Calculated properties

Q: What does r2SCAN+rVV10 give for substitutional I in Se [P3_121, no. 152] (sublattice concentration 1/27)?
A: The calculated maximum gap around the Fermi energy is 0.375 eV and the calculated HOMO-LUMO energy gap ΔEHL is 0.000 eV.
Measurements on undoped Se (hexagonal selenium, P3121) find a band gap of 1.8 eV (quoted experimental value).

Task: estimate the r2SCAN+rVV10 result for a neutral Sr-site vacancy in cubic perovskite SrTiO3 (40 atoms per supercell).
Answer: calculated maximum gap around the Fermi energy 2.398 eV and calculated HOMO-LUMO energy gap ΔEHL 0.000 eV
In experiments on undoped SrTiO3 (cubic perovskite, Pm-3m), the band gap is 3.3 eV (indirect, approximate).

Task: estimate the HSE06 hybrid DFT result for trigonal LiNbO3.
Answer: calculated maximum gap around the Fermi energy 4.882 eV and calculated HOMO-LUMO energy gap ΔEHL 4.882 eV
Experimentally, LiNbO3 (R3c) has a band gap of 4.0 eV (approximate).

Q: What does HSE06 hybrid DFT give for substitutional Ge in a sheet of P (sublattice concentration 1/32) (remark: doubtful)?
A: The calculated maximum gap around the Fermi energy is 1.294 eV.